TaCoCu in Cmcm, #63 by PET-OMat-S (machine-learned potential) → shear modulus (Hill average) 71.85 GPa, Young's modulus (Hill average) 191.2 GPa, Poisson's ratio (Hill average) 0.331, longitudinal speed of sound in a polycrystal 4.726 km/s, transverse speed of sound in a polycrystal 2.376 km/s, elastic Debye temperature 335.7 K
Mg2SeS in P-4m2 by r2SCAN+rVV10 → shear modulus (Hill average) 19.07 GPa, Young's modulus (Hill average) 51.43 GPa, elastic constant C11 89.51 GPa, elastic constant C12 31.56 GPa, elastic constant C13 49.76 GPa
Ag2S in Fm-3m by DFT-PBEsol → shear modulus (Hill average) 9.79 GPa, Young's modulus (Hill average) 28.25 GPa, elastic constant C44 15.19 GPa, transverse speed of sound in a polycrystal 1.158 km/s, elastic Debye temperature 147.7 K; vs observed: Ag2S (α, monoclinic, P21/c): Debye temperature 70 K
YScN2 in P3m1, #156 by PET-MAD-S 1.6 (machine-learned potential) → shear modulus (Hill average) 133.8 GPa, Young's modulus (Hill average) 315.5 GPa, elastic constant C11 333.6 GPa, elastic constant C12 77.94 GPa, elastic constant C13 73.11 GPa, elastic constant C33 358.7 GPa
InCrO3 in R3c, #161 by MACE-MPA-0 (machine-learned potential) → shear modulus (Hill average) 78.22 GPa, Young's modulus (Hill average) 205.5 GPa, elastic constant C11 310.5 GPa, elastic constant C12 159.2 GPa, elastic constant C13 126.3 GPa, elastic constant C33 234.3 GPa
IrNi3Si8 in P4/mmm by MACE-MPA-0 (machine-learned potential) → shear modulus (Hill average) 45.87 GPa, Young's modulus (Hill average) 126.2 GPa, elastic constant C11 226.4 GPa, elastic constant C12 128.3 GPa, elastic constant C13 147.1 GPa, elastic constant C33 226.2 GPa
K2Na3Br5 in I4/mmm, #139 by PET-MAD-S 1.6 (machine-learned potential) → shear modulus (Hill average) 10.94 GPa, Young's modulus (Hill average) 27.50 GPa, elastic constant C11 32.45 GPa, elastic constant C12 15.94 GPa, elastic constant C13 6.89 GPa, elastic constant C33 45.01 GPa
TiWC2 in P4/mmm, #123 by SevenNet-0 (machine-learned potential) → shear modulus (Hill average) 92.71 GPa, Young's modulus (Hill average) 255.1 GPa, elastic constant C11 420.1 GPa, elastic constant C12 290.9 GPa, elastic constant C13 237.4 GPa, elastic constant C33 784.0 GPa
Fe3Co5 in Pmm2 by MEAM (force field) → shear modulus (Hill average) 78.01 GPa, Young's modulus (Hill average) 208.9 GPa, Poisson's ratio (Hill average) 0.339, longitudinal speed of sound in a polycrystal 6.181 km/s, transverse speed of sound in a polycrystal 3.049 km/s, elastic Debye temperature 452.4 K
wurtzite aluminum arsenide by GFN1-xTB (tight binding) → shear modulus (Hill average) 27.43 GPa, Young's modulus (Hill average) 72.43 GPa, elastic constant C11 106.1 GPa, elastic constant C12 54.31 GPa, elastic constant C13 37.63 GPa, elastic constant C33 134.2 GPa; vs observed: AlAs (F-43m): shear modulus 42.4 GPa, Young's modulus 116 GPa
Sn4S5Te3 in Cm, #8 by PET-OMat-S (machine-learned potential) → shear modulus (Hill average) 18.01 GPa, Young's modulus (Hill average) 45.64 GPa, Poisson's ratio (Hill average) 0.267, longitudinal speed of sound in a polycrystal 3.353 km/s, transverse speed of sound in a polycrystal 1.891 km/s, elastic Debye temperature 206.3 K
B1 lead(II) sulfide by DFT-PBEsol → shear modulus (Hill average) 33.20 GPa, Young's modulus (Hill average) 84.16 GPa, elastic constant C11 149.8 GPa, elastic constant C12 15.62 GPa, elastic constant C44 19.86 GPa, Poisson's ratio (Hill average) 0.268; vs observed: shear modulus 33 GPa (cubic, 293 K, polycrystal average from single-crystal data), Young's modulus 70.2 GPa (300 K, from measured sound speeds, ultrasonic pulse-echo), C11 127 GPa (rock salt, 300 K), C12 28.9 GPa (galena, 298 K), C44 24.8 GPa (cubic), Poisson's ratio 0.27 (295 K, Voigt-Reuss-Hill average of measured elastic constants)
SnSi2C3 in P3m1, #156 by MACE-MPA-0 (machine-learned potential) → shear modulus (Hill average) 107.3 GPa, Young's modulus (Hill average) 266.7 GPa, elastic constant C11 319.1 GPa, elastic constant C12 83.75 GPa, elastic constant C13 88.38 GPa, elastic constant C33 409.3 GPa
Cu3Au-type PtNi3 by EAM (force field) → shear modulus (Hill average) 70.12 GPa, Young's modulus (Hill average) 189.4 GPa, elastic constant C11 263.0 GPa, elastic constant C12 185.1 GPa, elastic constant C44 103.9 GPa, Poisson's ratio (Hill average) 0.350
NaLaSn2O6 in P4/mmm, #123 by DFT-PBE → shear modulus (Hill average) 74.81 GPa, Young's modulus (Hill average) 191.5 GPa, elastic constant C11 272.7 GPa, elastic constant C12 67.80 GPa, elastic constant C13 88.84 GPa
ZrGeO4 in R-3m by rigid-ion Morse (force field) → shear modulus (Hill average) 16.22 GPa, Young's modulus (Hill average) 46.20 GPa, elastic constant C11 131.1 GPa, elastic constant C12 91.30 GPa, elastic constant C13 82.10 GPa, elastic constant C33 138.8 GPa
W7Cr in C2/m, #12 by PET-OMat-S (machine-learned potential) → shear modulus (Hill average) 134.3 GPa, Young's modulus (Hill average) 347.7 GPa, Poisson's ratio (Hill average) 0.295, longitudinal speed of sound in a polycrystal 5.104 km/s, transverse speed of sound in a polycrystal 2.752 km/s, elastic Debye temperature 365.4 K
Fe2Co3Pd3 in R-3m, #166 by SevenNet-0 (machine-learned potential) → shear modulus (Hill average) 32.85 GPa, Young's modulus (Hill average) 93.14 GPa, elastic constant C11 269.0 GPa, elastic constant C12 169.1 GPa, elastic constant C13 133.7 GPa, elastic constant C33 286.5 GPa
MnFeCo6 in Fm-3m, #225 by SevenNet-l3i5 (machine-learned potential) → shear modulus (Hill average) 72.75 GPa, Young's modulus (Hill average) 186.2 GPa, elastic constant C11 174.3 GPa, elastic constant C12 124.5 GPa, elastic constant C44 143.6 GPa, Poisson's ratio (Hill average) 0.280
CuO in P42/mmc by PET-OMat-S (machine-learned potential) → shear modulus (Hill average) 24.00 GPa, Young's modulus (Hill average) 68.35 GPa, elastic constant C11 206.8 GPa, elastic constant C12 76.11 GPa, elastic constant C13 129.1 GPa, elastic constant C33 342.2 GPa; vs observed: CuO (C2/c): shear modulus 47 GPa (polycrystal, measured elastic data extrapolated to full density), Young's modulus 125 GPa (polycrystal, measured elastic data extrapolated to full density)
In3AlP3Sb in Amm2 by DFT (LDA) → shear modulus (Hill average) 32.85 GPa, Young's modulus (Hill average) 84.61 GPa, Poisson's ratio (Hill average) 0.288, Vickers hardness (empirical estimate) 4.960 GPa, longitudinal speed of sound in a polycrystal 4.818 km/s
TlGaBi2 in P-4m2, #115 by MACE-MPA-0 (machine-learned potential) (remark: doubtful) → shear modulus (Hill average) 6.34 GPa, Young's modulus (Hill average) 17.92 GPa, Poisson's ratio (Hill average) 0.413
Ni2Fe3 in Immm, #71 by MACE-MPA-0 (machine-learned potential) → shear modulus (Hill average) 65.71 GPa, Young's modulus (Hill average) 172.9 GPa, Poisson's ratio (Hill average) 0.316, longitudinal speed of sound in a polycrystal 5.454 km/s, transverse speed of sound in a polycrystal 2.830 km/s, elastic Debye temperature 417.4 K; vs observed: Fe0.60Ni0.40 (alloy, Fm-3m): shear modulus 72 GPa (paramagnetic-state modulus)
Na2Cu2WO6 in C2/m, #12 by PET-OMat-S (machine-learned potential) → shear modulus (Hill average) 38.93 GPa, Young's modulus (Hill average) 97.40 GPa, Poisson's ratio (Hill average) 0.251, longitudinal speed of sound in a polycrystal 4.697 km/s, transverse speed of sound in a polycrystal 2.709 km/s, elastic Debye temperature 381.9 K